crystal  space group  case  observed  functional  remark  result
CdCo₄O₅  I4̄m2  -  -  DFT-r2SCAN  -  enthalpy of formation -1.11 eV atom⁻¹
LuSc5Ta2O14  C2  +3.6% biaxial strain in the (001) plane, other dimensions held  -  DFT-PBE  -  computed electronic band gap 3.51 eV
Ni2GaAl3  Pmmm  at 3 GPa  -  DFT-PBE  -  mean atomic volume 15.0 Å³/atom
Cs2Pb2Cl3Br3  P-4m2  at 2 GPa  -  DFT-PBEsol  -  a-axis length 5.608 Å; lattice constant c 11.24 Å; calculated density 4.820 g/cm^3; mean nearest-neighbor separation 3.013 Å; shortest Cl–neighbor distance in the first coordination shell 2.733 Å; longest Cl–X distance (X = first-shell neighbor) 2.805 Å
Bi₂La  Cmce  (010) biaxial strain, ε = +1%  -  DFT-PBEsol  -  a-axis length 6.618 Å; length of lattice vector b 6.421 Å; lattice constant c 18.23 Å; calculated density 9.546 g/cm^3; mean nearest-neighbor separation 3.185 Å; shortest La–neighbor distance in the first coordination shell 3.260 Å
Cu₅IrTi₃W  Amm2  -  -  DFT (LDA)  -  average DOS within approximately ±0.2 eV of the Fermi level 0.677 states/eV per atom
CMoN₂Nb₂  P3m1  -  -  DFT-PBE  -  enthalpy of formation -0.82 eV atom⁻¹
ordered In₀.₅Al₀.₅Bi  P3m1  -  -  PET-OMAD-S (machine-learned potential)  -  K0 38 GPa
Sr2HfPbO6  P4/m  -  -  SevenNet-l3i5 (machine-learned potential)  -  mean atomic volume 14.6 Å³/atom
MoNiP  P6̄2m  lattice parameters set to MnNiP values  -  DFT-PBE  -  mean nearest-neighbor separation 2.307 Å; avg. NN distance at the Mo site (11 neighbors) 2.592 Å
defect chalcopyrite ZnGa2Se4  I-4  -2% biaxial strain in the (001) plane  unstrained ZnGa2Se4 (defect chalcopyrite, I-4): band gap 2.2 eV (298 K, approximate)  HSE06@PBE  -  computed direct band gap 2.399 eV
molybdenum disulfide  Pa3̄  under an applied pressure of 1.5 GPa  -  DFT-r2SCAN  -  net magnetic moment μ 0.66 μ_B/atom
ordered W₀.₇₅Mo₀.₂₅S₂  P6̄m2  -  -  GFN1-xTB (tight binding)  without LO-TO splitting  highest Γ-point phonon frequency 450 cm⁻¹
ordered W₀.₅Mo₀.₅N  Pmm2  (010) biaxial strain, ε = +1.5%  -  DFT-PBE  -  DOS(EF) 0.558 states/eV per atom; avg. Fermi velocity vF 5.049 10⁵ m/s; E_strained − E_unstrained 8.646 meV atom⁻¹; mean biaxial stress (tension positive) 8.997 GPa
IO₄PY₄  C2/m  -  -  DFT-HSE06  -  computed direct band gap 1.364 eV
tetragonal SiS2  I-42d  +0.75% biaxial strain in the (001) plane  unstrained SiS2 (I-42d): volume 21.34 Å³/atom (diffraction)  PBE+D3(BJ)  -  mean atomic volume 21.1 Å³/atom